Calculated properties

GGA-PBEsol gives Cd5SSe3Te in R3m (at 4 GPa) (remark: without LO-TO splitting) a highest-frequency Γ mode without LO–TO splitting of 297 cm^-1.
When CaCuO2 (infinite-layer, P4/mmm) is measured, the highest zone-centre phonon is 573 cm⁻¹ (film, 300 K, infrared reflectivity). GGA-PBEsol predicts that CaCuO2 in P4/mmm (+3% biaxial strain in the (100) plane, other dimensions held) (remark: without LO-TO splitting) has a highest-frequency Γ mode without LO–TO splitting of 601 cm^-1.
vdW-DF-cx gives Hf2SnPtSe8 in P3m1, no. 156 (remark: doubtful: it includes the strain energy of another functional's geometry) an E_form of -0.85 eV per atom.
HSE gives NbCoNiAl in F-43m, no. 216 (external pressure of 3 GPa) a N(E) within ~0.2 eV of EF of 0.397 states/eV per atom, a degree of spin polarisation around EF of -3.70 % and a largest local spin magnetic moment μ_spin of 1.792 μB.
r2SCAN+rVV10 predicts that Nb2InC in R-3m has a N(E) within ~0.2 eV of EF of 0.465 states/eV per atom and a mean Fermi speed of 4.639 10⁵ m/s.
r2SCAN+rVV10 gives Hf4GaC2Se in P-6m2, no. 187 a mean atomic volume of 15.9 Å³/atom.
Experimentally, unstrained Ca2InSbO6 (P21/c) has a band gap of 4.5 eV (powder, diffuse reflectance). RS-DDH gives Ca2InSbO6 in C2/m, no. 12 ((100) biaxial strain, ε = +1.6%) a calculated Eg of 4.52 eV.
PBEsol+D3(BJ)+SOC predicts that calcium magnesium silicide in F-43m, no. 216 has an effective mass of electrons of 0.34 m₀.
HSE gives Au2AgCuIn2 in P-4m2, no. 115 a softest optical mode frequency at q = 0 (negative if unstable) of 52.33 cm^-1.
GGA-PBEsol predicts that CaGaAlSe2S2 in P21, no. 4 ((010) biaxial strain, ε = -0.8%) (remark: doubtful: two programs disagree under PBEsol) has a calculated direct gap Eg,dir of 1.224 eV.
GGA-PBEsol predicts that LaInS2 in R-3m has an E_form of -1.22 eV per atom.
SOGGA11 gives MgIn2SnO6 in P-3m1 a calculated Eg of 0.57 eV.
optB88-vdW predicts that TiPtSSe3 in Pm, no. 6 has a mean atomic volume of 21.7 Å³/atom.
GGA-PBEsol gives Ba2YAgO4 in P4/mmm, no. 123 an effective mass of electrons of 1.24 m₀.
GGA-PBEsol predicts that hexagonal InGaO3 (remark: without LO-TO splitting) has a highest-frequency Γ mode without LO–TO splitting of 648 cm^-1.
r2SCAN+D3(BJ)-ATM predicts that SrLa2ZnO5 in I4/mcm, no. 140 has an E_form of -3.09 eV per atom.
GGA-PBEsol predicts that GaAl5As6 in P-4m2, no. 115 has a mean atomic volume of 22.9 Å³/atom.
r²SCAN gives ordered LiIn0.5Ga0.5Se2 in I-4, no. 82 (external pressure of 8 GPa) a softest optical mode frequency at q = 0 (negative if unstable) of 53.22 cm^-1, an average high-frequency dielectric constant of 5.603, a directionally averaged long-wavelength refractive index of 2.367 and a refractive index difference ne − no of 0.044.
HSEsol gives Y3SbS2 in Immm, no. 71 a mean atomic volume of 23.2 Å³/atom.
r²SCAN predicts that Sr2LaFe2RuO9 in P-3m1 has a calculated Eg of 0.00 eV.
SCAN predicts that ordered NiGe0.5Si0.5 in Pmn21, no. 31 has a N(E) within ~0.4 eV of EF of 0.274 states/eV per atom.
GGA-PBEsol gives Ti3Mo2Ni in P4/mmm an E_form of -0.21 eV per atom.
r²SCAN predicts that n = 2 Ruddlesden–Popper Sr3Ti2O7 ((001) biaxial strain, ε = +0.8%) has a lattice strain perpendicular to the (001) planes of -0.527 %.
PET-OMAD-S+D3(BJ) (machine-learned potential) predicts that LiScCl4 in P2/m has a G_Hill of 12.71 GPa, a Young's modulus (Voigt–Reuss–Hill average) of 32.00 GPa and a Poisson's ratio (Voigt–Reuss–Hill average) of 0.259.
GGA-PBEsol predicts that potassium azide in R-3m, no. 166 has an effective mass of electrons of 1.09 m₀.
HSE predicts that HfZrCSe in P63mc (remark: doubtful: it includes the strain energy of another functional's geometry) has an E_form of -1.36 eV per atom.
Experimentally, Rh (Fm-3m) at ambient pressure has a volume of 13.75 Å³/atom (diffraction). GFN1-xTB (tight binding) predicts that hcp metallic rhodium (external pressure of 12 GPa) has a mean atomic volume of 13.6 Å³/atom.
r²SCAN predicts that ordered Rb0.5K0.5NaS in P4mm, no. 99 has a mean atomic volume of 26.9 Å³/atom.
GGA-PBEsol predicts that FrCdCl3 in P63/mmc, no. 194 has a softest optical mode frequency at q = 0 (negative if unstable) of 20.56 cm^-1, an average high-frequency dielectric constant of 3.172, a directionally averaged long-wavelength refractive index of 1.781 and a refractive index difference ne − no of 0.058.
rev-vdW-DF2 predicts that PtN2O2 in R-3m, no. 166 ((0001) biaxial strain, ε = +1.5%) (remark: without LO-TO splitting) has a highest-frequency Γ mode without LO–TO splitting of 2429 cm^-1.
PET-MAD-S 1.6 (machine-learned potential) predicts that ferroelectric lithium metatantalate in R3c, no. 161 (biaxially strained by +1.6% in the (10-10) plane, cell otherwise fixed) has an E_strain of 5.242 meV/atom and a mean biaxial stress (tension positive) of 4.829 GPa.
SCAN+rVV10 gives NiSi2P3 in Imm2, no. 44 (+3% uniaxial deformation along [100]) a N(E) within ~0.2 eV of EF of 0.271 states/eV per atom.